Crystal  Space group  System  observed  Theory  Result
ScMn2Ga5  I4/mmm  spins alternating (100) planes  -  DFT-PBEsol  volumetric mass density 7.022 g/cc; nearest-neighbor distance averaged over all atoms 2.593 angstrom
gallium tantalate  P1  -  GaTaO4 (P2/c): band gap 4.61 eV (powder, diffuse reflectance)  DFT-r2SCAN  theoretical bandgap 3.5 eV
Sc₃Hf₂N₄  R-3m  -  -  DFT-HSE06  volume per atom 13 Å³ per atom
ordered Mg₀.₅Cd₀.₅S  P-4m2  -  -  PBEsol+D3(BJ)  elastic stiffness c33 70.20 GPa; elastic stiffness c44 24.61 GPa; Poisson's ratio from the Hill-averaged bulk and shear moduli 0.380; polycrystalline P-wave velocity 4.856 km/s; S-wave velocity of the polycrystalline material 2.137 km/s; ΘD (elastic) 251.2 K
Ag₂HgSiSe₃Te  Cm  under biaxial strain of +0.75% in the (010) plane  -  DFT-HSE06  longest center-to-vertex distance in the Se coordination polyhedron 2.760 angstrom; lattice strain perpendicular to the (010) planes -0.740 %
C₁₆H₄F₆P₂Se₂  P-1  -  -  HSE06+D3  theoretical bandgap 2.1 eV
B2 PdCu  Pm-3m  -  -  MS2  density of states within about 0.2 eV of the Fermi energy 0.982 states/eV per atom; Fermi velocity averaged over the Fermi surface 3.175 10⁵ m/s
Mn₂Fe₂Ni₃  Imm2  -  -  MEAM (force field)  lowest optical-branch frequency at the BZ center (negative for an imaginary mode) 80.00 cm^-1
iron disilicide  Cmce  external pressure of 4 GPa  FeSi2 (beta, Cmce) at ambient pressure: smallest direct gap 0.85 eV (optical)  M08-SO  theoretical smallest direct gap 4.041 eV
ordered Ga₀.₅Al₀.₅Sb  P-4m2  P-4m2 chemical order, 67% hetero-pairs  -  DFT-r2SCAN  energy relative to the P-4m2 ordering with 22% unlike pairs 2.400 meV per atom
CdBi2S4  C2/m  -  -  MACE-MPA-0 (machine-learned potential)  volume per atom 26 Å³ per atom
ZrPo  P6₃/mmc  uniaxial strain ∥ [1-100]: +0.5%  unstrained ZrPo (P63/mmc): volume 24.30 Å³/atom (diffraction)  DFT-HSE06  volume per atom 26 Å³ per atom
Ni2ZrTi  C2/m  -  -  DFT-PBEsol  density of states within about 0.2 eV of the Fermi energy 0.689 states/eV per atom
ordered MnGa₀.₂Al₀.₈  P4/mmm  -  -  DFT-r2SCAN  ΔHf -0.3 eV per atom
GeSeTe  -  sheet, -0.5% biaxial strain in its plane  -  DFT-r2SCAN  lowest optical-branch frequency at the BZ center (negative for an imaginary mode) 64.11 cm^-1
L12 CoPt₃  -  +1% uniaxial deformation along [001], cell otherwise fixed  unstrained Co0.25Pt0.75 (Pm-3m): saturation moment per atom 0.61 μB  LDA (VWN)  net magnetization 0.7 μB/atom